Calculated properties

ZrGeO4 (I-4m2) by GGA-PBEsol → formation energy per atom -2.55 eV/atom
alpha-quartz silica, +1.2% uniaxial strain along [0001] by HSE06@PBE → computed minimum direct energy gap 7.939 eV; vs lab value: unstrained SiO2 (P42/mnm): optical gap = 8.75 eV (single crystal, 290 K, optical absorption threshold)
Ba2TiOF6 (Cc), -3% uniaxial strain along [010] by GGA-PBEsol → lattice parameter a 11.49 Å, unit cell dimension b 8.990 Å, lattice constant c 7.239 Å, crystal density 4.986 g/cc, mean nearest-neighbour (NN) spacing 2.148 Å, minimum distance from Ti to its nearest neighbors 1.741 Å; vs lab value: Ba2TiOF6 (Cc): a = 11.446, b = 9.304, c = 7.252 Å (diffraction structure refinement, on the paper's own axes)
SnPbSi₂Ge₄ (Fmm2), -3% biaxial strain in the (001) plane by PET-MAD-S 1.6 (machine-learned potential) → mean atomic volume 25.0 Å³ per atom
Pb₂GaSbO₆ (P4/mmm), +1.5% uniaxial strain along [110] by GGA-PBEsol → E_strained − E_unstrained 2.044 meV atom⁻¹, axial stress under uniaxial loading (tensile positive) 3.672 GPa
AuCuAl₂O₄ (P6̄m2) by GGA-PBE → directional harmonic mean hole mass ⟨1/mh*⟩⁻¹ 0.502 m0
B1 rubidium iodide, at 4.5 GPa by GGA-PBEsol → directional harmonic mean hole mass ⟨1/mh*⟩⁻¹ 0.742 m0
wurtzite aluminum antimonide by GGA-PBE → mean atomic volume 30.1 Å³ per atom; vs lab value: AlSb (F-43m): volume = 28.86 Å³/atom (diffraction)
PtNi₃Si₄ (Pm), -2.4% biaxial strain in the (001) plane, other dimensions held by TPSS (remark: doubtful: the average over energy may be far from the value at the Fermi level itself, and can even change the other way) → electronic density of states near the Fermi level (within about 0.4 eV) 0.266 states/eV per atom
Ti4VCN4 (R3m), +1% uniaxial strain along [0001], other dimensions held by MACE-MPA-0 (machine-learned potential) → E_strained − E_unstrained 1.289 meV atom⁻¹, axial stress under uniaxial loading (tensile positive) 4.345 GPa
MgCdZn₂O₄ (Amm2) by HSE06@PBE → computed minimum direct energy gap 2.286 eV
TaNbRu6 (P4/mmm) by PET-MAD-S 1.6 (machine-learned potential) (remark: without LO-TO splitting) → highest Γ-point phonon frequency 214 cm⁻¹